Computed values

With MACE-MPA-0 (machine-learned potential), we obtain for ClHgI<sub>3</sub>In<sub>2</sub>Pb (space group P-1) (P1 order with 47% unlike pairs) a shear modulus (Hill average) of 4.96 GPa, a Young's modulus (Hill average) of 12.60 GPa, a highest zone-centre vibration of the computed cell of 160.0 cm⁻¹, an energy relative to the Cm order with 42% unlike pairs of 6.818 meV/atom, a Poisson's ratio (Hill average) of 0.270 and a longitudinal speed of sound in a polycrystal of 1.688 km/s.
With DFT-r2SCAN, we obtain for Cr<sub>3</sub>Ge (space group P6<sub>3</sub>/mmc) a density of states within about 0.2 eV of the Fermi level of 0.733 states/eV per atom.
Calculations on LiCuAl2Se2S2 (space group C2) with DFT-HSE06 yield a volume of 21 Å³/atom.
With MACE-MPA-0 (machine-learned potential), we obtain for Nb3TaCo4 (space group P4/mmm) (remark: doubtful: it relaxed to a cell whose proportions differ from the given one's by over 8%) a volume of 14 Å³/atom.
Calculations on NaCuMnSe2 (space group Cm) (-0.8% biaxial strain in the (001) plane) with MACE-MPA-0 (machine-learned potential) yield a volume of 21 Å³/atom.
With DFT-r2SCAN, we obtain for AlIn<sub>5</sub>N<sub>3</sub>P<sub>3</sub> (space group P3m1) a density of states within about 0.4 eV of the Fermi level of 0.052 states/eV per atom.
Calculations on CdPb<sub>3</sub>Se<sub>4</sub> (space group Amm2) (at 1 GPa) with r2SCAN+rVV10 yield a longest distance from Se to its first shell of neighbours of 3.139 Å and a change in volume of -2.600 %.
With AM05, we obtain for Pt2Mo-type Ni<sub>2</sub>V (space group Immm) a volume of 11 Å³/atom. In experiments on it, the volume is 11.57 Å³/atom (diffraction).
Calculations on barium titanium selenide (space group I4/mcm) with MS-PBEl yield a calculated smallest direct gap of 0.182 eV. As measured, BaTiSe3 (P31c) has a band gap of 0.2 eV (lowest absorption edge in polarised infrared transmission).
Calculations on YPb3 (space group Pm-3m) with GW (G₀W₀@PBE) yield a calculated band gap of 0.0 eV. Measurements on YPb3 (Pm-3m) find a band gap of 0 eV (L1_2, a metal, no gap).
Calculations on Ba<sub>4</sub>BiI<sub>5</sub> (space group Immm) with DFT-r2SCAN yield a density of 4.647 g/cm³, a mean distance to the nearest neighbour of 3.491 Å, a lattice constant a of 5.237 Å, a lattice constant b of 9.446 Å, a lattice constant c of 20.12 Å and a mean distance from the Bi site to its 6 nearest neighbours of 3.525 Å.
Calculations on Se<sub>5</sub>SnZn<sub>4</sub> (space group I-4m2) with optB88-vdW (remark: doubtful: it includes the strain energy of another functional's geometry) yield a formation energy of -0.6 eV/atom.
Calculations on AlHf<sub>2</sub>O<sub>6</sub>Rb (space group P4/mmm) with DFT-HSE06 yield a calculated smallest direct gap of 4.221 eV.
Calculations on L10-ordered AuFe with DFT-HSE06 yield a density of states within about 0.2 eV of the Fermi level of 0.356 states/eV per atom, a spin polarisation near the Fermi level of -36.21 % and a largest spin moment on one atom of 3.336 μB. As measured, AuFe (P4/mmm) has an ordered moment of 2.5 μB (film, for Fe).
With PET-OMAD-S (machine-learned potential), we obtain for carbon dioxide (space group P2<sub>1</sub>/c) a volume of 7 Å³/atom. As measured, CO2 (Pa-3) has a volume of 14.82 Å³/atom (150 K, diffraction).
With DFT-PBEsol, we obtain for Cl<sub>4</sub>In<sub>2</sub>NaTl (space group P2/m) a mean distance from the Na site to its 6 nearest neighbours of 2.929 Å.
With DFT-PBEsol, we obtain for IrAsS (space group Pmn21) (remark: without LO-TO splitting) a highest zone-center phonon frequency of 407 cm-1.
With optB88-vdW, we obtain for palladium diselenide (space group P2<sub>1</sub>/c) (-2% biaxial strain in the (010) plane) (remark: doubtful: so small a gap may close between the k-points) a calculated band gap of 0.0 eV. When unstrained PdSe2 (layered pentagonal, Pbca) is measured, the band gap is 0.5 eV (optical transmission and reflection).
With r2SCAN+rVV10, we obtain for CSe2 (space group P42/mnm) (at 6 GPa) a lattice constant a of 4.859 Å, a lattice constant c of 5.465 Å, a density of 4.374 g/cm³, a mean distance to the nearest neighbour of 1.682 Å, a shortest distance from Se to its first shell of neighbours of 1.682 Å and a longest distance from Se to its first shell of neighbours of 1.682 Å.
With DFT-HSE06, we obtain for alpha-magnesium sesquicarbide (-1% biaxial strain in the (001) plane) a longest distance from Mg to its first shell of neighbours of 2.430 Å and a strain normal to the (001) plane of 0.852 %.
With revTPSS, we obtain for VZrS2Se2 (space group P-3m1) (at 2 GPa) (remark: doubtful: the average over energy may be far from the value at the Fermi level itself, and can even change the other way) a density of states within about 0.2 eV of the Fermi level of 0.335 states/eV per atom and a spin polarisation near the Fermi level of 56.33 %.
Calculations on Ca<sub>3</sub>O<sub>3</sub>S<sub>4</sub>Ta<sub>2</sub> (space group P6<sub>3</sub>) with SevenNet-0 (machine-learned potential) yield a shear modulus (Hill average) of 20.36 GPa, a Young's modulus (Hill average) of 54.17 GPa, an elastic constant C11 of 69.81 GPa, an elastic constant C12 of 36.63 GPa, an elastic constant C13 of 41.83 GPa and an elastic constant C33 of 113.0 GPa.
With DFT-r2SCAN, we obtain for NaAgMnTe2 (space group Cm) a volume of 28 Å³/atom.
Calculations on MgO<sub>7</sub>Pb<sub>2</sub>Si<sub>2</sub> (space group P-42<sub>1</sub>m) (on the lattice of Ca2MgSi2O7) with DFT-PBEsol yield a bulk modulus of 107 GPa.
With DFT-PBEsol, we obtain for CeBiTe (space group P4/nmm) (-4.5% biaxial strain in the (100) plane, other dimensions held) a mean distance to the nearest neighbour of 3.074 Å, a shortest distance from Bi to its first shell of neighbours of 3.052 Å and a longest distance from Bi to its first shell of neighbours of 3.319 Å.
With DFT-PBEsol, we obtain for F<sub>6</sub>InZn (space group R-3) (-1.2% uniaxial strain along [0001]) a density of states within about 0.2 eV of the Fermi level of 1.035 states/eV per atom, an energy relative to the unstrained cell of 0.017 meV/atom and a uniaxial stress, positive in tension of -0.436 GPa.
Calculations on Cu<sub>2</sub>Ga<sub>4</sub>In (space group C2/m) (+3% biaxial strain in the (100) plane, other dimensions held) with DFT-r2SCAN yield a density of states within about 0.2 eV of the Fermi level of 0.331 states/eV per atom and a mean in-plane stress, positive in tension of 4.132 GPa.
With DFT-PBEsol, we obtain for Hg<sub>2</sub>S<sub>2</sub>Se<sub>3</sub>Zn<sub>3</sub> (space group Imm2) a formation energy of -0.5 eV/atom.
Calculations on Fe6Sc2N (space group P4/mmm) with DFT (LDA) (remark: doubtful: it includes the strain energy of another functional's geometry) yield a formation energy of -0.3 eV/atom.
Calculations on ordered LaZn<sub>1.5</sub>Hg<sub>2.5</sub> (space group C2) with DFT-r2SCAN yield a density of states within about 0.2 eV of the Fermi level of 0.462 states/eV per atom.
Calculations on Re<sub>4</sub>SiTa<sub>3</sub> (space group Pmmm) (on the lattice of V3Re4Si) with DFT (LDA) yield a density of states within about 0.2 eV of the Fermi level of 0.462 states/eV per atom.
With DFT-r2SCAN, we obtain for CrZn3Se4 (space group P-43m) (spins alternating (001) planes) a density of states within about 0.4 eV of the Fermi level of 0.488 states/eV per atom and a largest spin moment on one atom of 3.616 μB.